{"compound": "LaNiBN", "space_group": "P4/nmm", "experiment": "a = 3.72, c = 7.59 Å", "method": "DFT-PBE", "lattice constant a [Å]": 3.740, "lattice constant c [Å]": 7.498, "density [g/cm³]": 7.042, "mean distance to the nearest neighbour [Å]": 1.899, "shortest distance from La to its first shell of neighbours [Å]": 2.541, "longest distance from La to its first shell of neighbours [Å]": 3.066}
{"compound": "ordered Ge₂.₅Si₀.₅N₄", "space_group": "F4̄3m", "system": "+0.5% uniaxial strain along [001]", "method": "DFT (LDA)", "mean electron effective mass [electron masses]": 0.37}